Experimentally, SnS (Fm-3m) has a volume of 24.39 Å³/atom (diffraction).
Task: estimate the PET-MAD-S 1.6 (machine-learned potential) result for rock-salt tin monosulfide (Fm-3m).
Answer: volume 25 Å³/atom

In experiments on HfSiO4 (I41/amd), the volume is 10.73 Å³/atom (diffraction).
Task: estimate the PBEsol result for hafnium silicate (I41/amd).
Answer: volume 11 Å³/atom

Q: What does PET-OMat-S (machine-learned potential) give for In3AlAs4 (Pm)?
A: The volume is 28 Å³/atom.

Task: estimate the PET-MAD-S 1.6 (machine-learned potential) result for Al6P3Sb2As (Pm).
Answer: volume 24 Å³/atom

Task: estimate the PBEsol result for Ta6Mo (C2/m).
Answer: volume 17 Å³/atom

Task: estimate the PBE+D3(BJ) result for CuScAsCl (R3m).
Answer: volume 22 Å³/atom

Task: estimate the SevenNet-0+D3(BJ) (machine-learned potential) result for ordered Mg0.8Cd0.2O (Immm).
Answer: volume 10 Å³/atom

Q: What does PET-OMAD-S (machine-learned potential) give for ordered AlAs0.5P0.5 (P21/m)?
A: The volume is 22 Å³/atom.

Q: What does r2SCAN give for Zr2N (P42/mnm)?
A: The volume is 16 Å³/atom.

Task: estimate the r2SCAN result for NbVSn2O8 (Immm).
Answer: volume 12 Å³/atom

Task: estimate the r2SCAN+rVV10 result for ordered Sn0.5Ge0.5Se (Pmn21).
Answer: volume 25 Å³/atom

Task: estimate the PET-MAD-S 1.6 (machine-learned potential) result for PdCu5 (C2/m).
Answer: volume 12 Å³/atom